Computed values

[DFT-r2SCAN] Al2Fe3Si3 (P-1, No. 2), Tl substitutional on Al (Tl_Al) (15-fold site), substituted fraction x = 1/8: lattice parameter a = 4.579 Å, lattice parameter b = 6.329 Å, lattice parameter c = 7.489 Å, average distance from the impurity site to the 15 nearest atoms = 2.851 Å, volumetric strain based on volume per atom = 2.425 %
[DFT-PBEsol] GaMoTi (I4mm, No. 107), Zn substitutional on Ga (Zn_Ga), substituted fraction x = 1/9: D(E) averaged from about 0.4 eV below to about 0.4 eV above EF = 0.940 states/eV per atom
[r2SCAN+SOC] Na2ThAs2 (P-3m1), (10-11) surface, 13.7 Å film: calculated smallest direct gap = 0.349 eV
[DFT-PBEsol] CdZn4Se4Te (Imm2) (remark: without LO-TO splitting): maximum zone-center phonon frequency (no LO-TO splitting) = 227 1/cm
[rev-vdW-DF2] Sc6WSb2 (P31m), Mg substituting for Sc (11-fold site), 1 in 18: calculated electronic gap between occupied and empty levels = 0.000 eV
[DFT-HSE06] Sr2Pt2In (C2/c), (010) surface, 11.9 Å film (remark: doubtful: it includes the strain energy of another functional's geometry): surface formation energy = 0.93 J m⁻²
[DFT-r2SCAN] Al3Ga5P8 (Pm, No. 6), Si substitutional on P (Si_P) (site 1 of 8), substituted fraction x = 1/16: lattice parameter a = 6.681 Å, lattice parameter b = 3.872 Å, lattice parameter c = 12.88 Å, average distance from the impurity site to the 4 nearest atoms = 2.399 Å, volumetric strain based on volume per atom = 0.636 %
[vdW-DF3-opt1] Ir4In2CaGe4 (I-42m, No. 121) (remark: doubtful: it includes the strain energy of another functional's geometry): ΔHf = -0.46 eV atom⁻¹
[EAM (force field)] NiCuCo10 (Cm, No. 8): V/N = 11.2 A^3/atom
[DFT-r2SCAN] AcHO2 (P21), (100) surface, 17.0 Å film: surface formation energy = 0.56 J m⁻²
[DFT-PBEsol] AlFe5Ti4 (P4/mmm, No. 123): ΔHf = -0.48 eV atom⁻¹
[HISS] digallium pentatelluride (Ga2Te5) (I4/m, No. 87): calculated maximum gap around the Fermi energy = 1.876 eV, calculated electronic gap between occupied and empty levels = 1.876 eV [lab value: Ga2Te5 (I4/m): smallest direct gap 1.36 eV (film, optical absorption corrected for scattering)]
[DFT-r2SCAN] Zn2Hg2CdSe5 (I-4m2, No. 119), (100) face, film thickness 4.2 Å: electron affinity χ = 3.84 eV
[rMS-RPBEl] MgHgSi2P4 (I-4), Cd substituting for Hg, 1 in 5 (remark: doubtful: it includes the strain energy of another functional's geometry): substitution energy E_sub = -0.48 eV
[DFT-r2SCAN] GaZn2Ca3 (P-3m1, No. 164): D(E) averaged from about 0.4 eV below to about 0.4 eV above EF = 0.534 states/eV per atom
[DFT-HSE06] Ru2PuSi2 (I4/mmm, No. 139), Hf substitutional on Pu (Hf_Pu), substituted fraction x = 1/5: D(E) averaged from about 0.4 eV below to about 0.4 eV above EF = 0.366 states/eV per atom, spin polarization ratio near the Fermi energy = -4.93 %, net spin magnetic moment per cell = 20.31 μB, max. atomic spin moment ms = 4.812 μB
[r2SCAN+D3(BJ)] W8Ta4PS19Se4 (P1, No. 1): D(E) averaged from about 0.4 eV below to about 0.4 eV above EF = 0.383 states/eV per atom
[r2SCAN+SOC] Ga2Mo3TiC2 (P3m1, No. 156), neutral Ga on the Mo site (Ga_Mo) (site 3 of 3), 32-atom cell, chemical potentials of the pure elements (remark: doubtful: it includes the strain energy of another functional's geometry): defect formation enthalpy ΔHf = 2.44 eV
[DFT-r2SCAN] Hf3TiSe5Te3 (P3m1), Sb substituting for Se (site 5 of 5), 20% Sb: D(E) averaged from about 0.4 eV below to about 0.4 eV above EF = 0.291 states/eV per atom
[OFR2] AuSrP (P-6m2, No. 187), Ag substitutional on Au (Ag_Au), x_Ag = 25%: D(E) averaged from about 0.4 eV below to about 0.4 eV above EF = 0.221 states/eV per atom
[DFT-PBEsol] NiCo5 (P-62m, No. 189): D(E) averaged from about 0.2 eV below to about 0.2 eV above EF = 0.838 states/eV per atom, spin polarization ratio near the Fermi energy = -62.33 %, isotropic shear modulus μ (Hill approximation) = 120.0 GPa, Hill-averaged Young's modulus = 309.4 GPa, elastic constant C11 = 409.1 GPa, elastic constant C12 = 184.7 GPa
[DFT-r2SCAN] FeCoAu4 (Pm): calculated energy gap = 0.00 eV
[DFT-r2SCAN] Sc4CNO2 (I4/mmm, No. 139), Y substitutional on Sc (Y_Sc) (next to 1 C, 1 N and 4 O), substituted fraction x = 1/16: D(E) averaged from about 0.4 eV below to about 0.4 eV above EF = 0.196 states/eV per atom
[DFT-HSE06] Ga2PSb (I-42d, No. 122), (110) face, film thickness 8.2 Å: IP = 5.32 eV